At the HSEsol level, MgFeO$_{3}$ in R$\bar{3}$ (+4.5% biaxial strain in the (0001) plane) shows a magnetic moment per atom of 0.4 μB/atom.
According to PBE, RuTiV$_{2}$O$_{8}$ in Cm (on the lattice of HfTiV2O8) has a magnetic moment per atom of 0.0 μB/atom.
According to WC, MnFePdPt in Pmm2 (on the lattice of MnFePdNi) has a magnetic moment per atom of 1.6 μB/atom.
According to PBE, PbTi$_{2}$HfO$_{6}$ in R32 has a magnetic moment per atom of 0.2 μB/atom.
According to r2SCAN, BaNi2Mn2O8 in R-3 has a magnetic moment per atom of 0.0 μB/atom.
At the PBE+U level, KLi$_{2}$FeO$_{3}$ in Cmcm shows a magnetic moment per atom of 0.0 μB/atom.
According to r2SCAN, Cs$_{4}$MgNi$_{3}$F$_{12}$ in R$\bar{3}$m has a magnetic moment per atom of 0.3 μB/atom.
Experimentally, CeRuPO (P4/nmm) has a net moment of 0.107 μB/atom (the saturation moment along c, smaller than in the basal plane, at 2 K, by magnetisation measurements, on a single crystal). According to PBEsol, CeRuPO in P4/nmm (at 10 GPa) has a magnetic moment per atom of 0.1 μB/atom.
According to HSE06, CdMnSSe in P3m1 (spins alternating (10-11) planes) has a magnetic moment per atom of 0.0 μB/atom.
At the PBE+U level, KMnF$_{5}$ in Cmce shows a magnetic moment per atom of 0.4 μB/atom.
According to vdW-DF-C09, Cr$_{3}$Fe$_{3}$Sn$_{2}$ in P$\bar{6}$m2 has a magnetic moment per atom of 0.9 μB/atom.
At the LDA level, SbVSe$_{4}$ in P$\bar{6}$m2 shows a magnetic moment per atom of 0.1 μB/atom.
According to PBEsol, an atomically thin sheet of MnFePBr has a magnetic moment per atom of 0.9 μB/atom.
At the PBE level, TiFe$_{3}$B$_{4}$ in Pm shows a magnetic moment per atom of 0.6 μB/atom.
According to PBE, Mn4Hf2Si3Ge in Pma2 has a magnetic moment per atom of 0.4 μB/atom.
At the BLYP level, CrZrHfN$_{3}$ in I4mm (on the lattice of CrTiHfN3) shows a magnetic moment per atom of 0.4 μB/atom.
According to PBE, an atomically thin sheet of VPtS$_{2}$Se$_{2}$ (on the lattice of VSnS2Se2) has a magnetic moment per atom of 0.2 μB/atom.
At the r2SCAN level, Mg$_{3}$MnZn$_{2}$O$_{6}$ in P3m1 (P3m1 order with 25% unlike pairs) (remark: not the ground state) shows a magnetic moment per atom of 0.4 μB/atom.
According to vdW-DF-C09, FeCr$_{2}$S$_{2}$Se$_{2}$ in C2/m (+0.8% biaxial strain in the (001) plane) has a magnetic moment per atom of 0.3 μB/atom.
At the PBE level, Sc$_{3}$Mn$_{3}$B in Fd$\bar{3}$m shows a magnetic moment per atom of 0.5 μB/atom.
According to rev-vdW-DF2, Ag$_{2}$Co$_{2}$AlGaO$_{6}$ in Pmm2 (spins ferromagnetic) has a magnetic moment per atom of 0.5 μB/atom.
As measured, Pt3Fe (disordered, Fm-3m) has a saturation moment per atom of 1 μB (disordered by plastic deformation, 24.9 at.% Fe). According to AM05, L12 Pt$_{3}$Fe (remark: not the ground state) has a magnetic moment per atom of 1.1 μB/atom.
According to PBEsol, an atomically thin sheet of vanadium(III) oxybromide (+0.75% biaxial strain in its plane) has a magnetic moment per atom of 0.7 μB/atom.
According to PBEsol, iron diboride in P6/mmm (+1.2% uniaxial strain along [0001]) has a magnetic moment per atom of 0.2 μB/atom.
According to PBE, Fe$_{2}$Co$_{3}$Pt$_{3}$ in P$\bar{4}$m2 has a magnetic moment per atom of 1.5 μB/atom.
At the PBE level, CuZnO$_{2}$ in P$\bar{4}$m2 shows a magnetic moment per atom of 0.2 μB/atom.
When unstrained MnPtSn (C1b, F-43m) is measured, the saturation moment per atom is 1.14 μB. According to LAK, half-Heusler MnPtSn (+2% biaxial strain in the (111) plane) has a magnetic moment per atom of 1.3 μB/atom.
At the WC level, an atomically thin sheet of TaVS$_{2}$Se$_{2}$ shows a magnetic moment per atom of 0.2 μB/atom.
According to rSCAN, NaCrP2S7 in C2 has a magnetic moment per atom of 0.3 μB/atom.
At the LDA level, Ca$_{3}$Mn$_{2}$O$_{7}$ in Cmcm (-3.6% biaxial strain in the (001) plane) shows a magnetic moment per atom of 0.5 μB/atom.
According to PBE+D3(BJ), WMo2VSe8 in P-6m2 (+1.5% biaxial strain in the (0001) plane) has a magnetic moment per atom of 0.1 μB/atom.
In experiments on SrRuO3 (orthorhombic), the saturation moment per atom is 0.28 μB (low temperature). At the PBE level, cubic SrRuO3 in Pm-3m shows a magnetic moment per atom of 0.4 μB/atom.